First-principles data

1. tetragonal In2Sr (I41/amd): DFT (PBEsol) ρ × λ parallel to the c axis 25.87 10⁻¹⁶ Ω m²
2. orthorhombic AuBr3ClRb2 (Amm2): r2SCAN+rVV10 volume per atom 34.8 Å³/atom
3. GaAl4As3Sb2 (R3m): PET-OMAD-S (machine-learned potential) bulk modulus B_0 59 GPa
4. cubic HfPtSi (F-43m), under uniaxial strain of -2% in the [001] direction: PET-MAD-S 1.6 (machine-learned potential) volume per atom 18.5 Å³/atom; vs measured: unstrained HfPtSi (Pnma): volume 15.91 Å³/atom (diffraction)
5. KCuCl2 (R-3m): B1WC calculated bandgap 4.78 eV
6. Ba2Au (Cmce): AM05 (remark: doubtful: it relaxed to a cell whose proportions differ from the given one's by over 8%; without LO-TO splitting) highest Γ-point phonon frequency 106 cm-1
7. TiMo3 (P4/mmm): r2SCAN meta-GGA (remark: without LO-TO splitting) highest Γ-point phonon frequency 308 cm-1
8. InGa3PSb3 (P3m1), +2% uniaxial strain along [0001]: r2SCAN+rVV10 calculated bandgap 0.00 eV
9. Na2PbGeSe4 (Cm): HSE06 hybrid DFT length of lattice vector a 7.608 Å, cell length b 10.38 Å, lattice constant c 6.265 Å, density ρ 5.185 g/cm^3, average nearest-neighbor distance 2.590 Å, β (conventional cell) 123.8 degrees
10. cubic AlCZr3 (Pm-3m): DFT (PBEsol) ΔE_f -0.58 eV/atom
11. trigonal Se (P3121): r2SCAN+D3(BJ) (remark: doubtful: two programs disagree under rev-vdW-DF2) lattice constant c 5.021 Å, average nearest-neighbor distance 2.384 Å, shortest Se–neighbor distance in the first coordination shell 2.384 Å, maximum first-shell Se–neighbour separation r_max 2.384 Å; vs measured: a = 4.36, c = 4.96 Å (γ)
12. φ-AgIn2: HSE06 hybrid DFT volume per atom 22.7 Å³/atom; vs measured: volume 22.17 Å³/atom (diffraction)
13. monoclinic Cd4Hg2SSe2Te3 (C2): DFT (PBEsol) (remark: doubtful: it relaxed to a cell whose proportions differ from the given one's by over 8%) ΔE_f -0.35 eV/atom
14. tetragonal Al5CuNbTi (P4/mmm): PET-OMat-S (machine-learned potential) lowest Γ-point phonon frequency excluding acoustic modes (imaginary reported as negative) 47.93 cm-1
15. trigonal O6Sn2Zr (P-31m): vdW-DF3-opt1 polycrystalline shear modulus in the Voigt-Reuss-Hill approximation 94.55 GPa, VRH-averaged elastic modulus E 243.5 GPa, elastic stiffness coefficient c11 334.9 GPa, elastic stiffness coefficient c12 154.1 GPa, elastic stiffness coefficient c13 141.4 GPa
16. 2H-tantalum disulfide: rev-vdW-DF2 (remark: without LO-TO splitting) highest Γ-point phonon frequency 394 cm-1; vs measured: highest zone-centre phonon 404 cm⁻¹ (2H, single crystal, 300 K, Raman spectroscopy)
17. rhombohedral As2B5N2P (R3m): DFT (PBEsol) calculated bandgap 0.00 eV
18. cubic LaNbO4 (lanthanum niobate) (F-43m): HSE06 hybrid DFT calculated bandgap 5.90 eV; vs measured: LaNbO4 (C2/c): optical gap 4.35 eV (from a fit that allows for excitons, at an unstated temperature, by diffuse reflectance, on a powder)
19. rhombohedral C4TaTi4V3 (R3m): r2SCAN+SOC ΔE_f -0.63 eV/atom
20. Sc6As2PSe3 (C2/m), +1.2% uniaxial strain along [100]: r2SCAN meta-GGA length of lattice vector a 12.30 Å, cell length b 5.422 Å, lattice constant c 7.656 Å, density ρ 4.711 g/cm^3, average nearest-neighbor distance 2.692 Å, shortest P–neighbor distance in the first coordination shell 2.663 Å
21. trigonal C2Si2TiW3 (P3m1): PET-OMat-S (machine-learned potential) lowest Γ-point phonon frequency excluding acoustic modes (imaginary reported as negative) 71.53 cm-1
22. tetragonal Li2Rb2SeTe (P4mm): PET-OMAD-S (machine-learned potential) elastic stiffness coefficient c44 10.32 GPa, ν_VRH 0.240, longitudinal wave speed c_L in a polycrystal 3.138 km s⁻¹, transverse sound velocity v_t of the polycrystalline aggregate 1.836 km s⁻¹, Debye temperature from elastic constants 198.3 K
23. rhombohedral Ni4Ru (R-3m): DFT (PBEsol) (remark: without LO-TO splitting) highest Γ-point phonon frequency 296 cm-1
24. tetragonal H4K2Mg (I4/mmm): DFT (PBEsol) density ρ 1.658 g/cm^3, average nearest-neighbor distance 2.219 Å, length of lattice vector a 3.989 Å, lattice constant c 13.41 Å, average distance from the K site to its 9 nearest neighbors 2.796 Å; vs measured: a = 4.036, c = 13.592 Å (diffraction)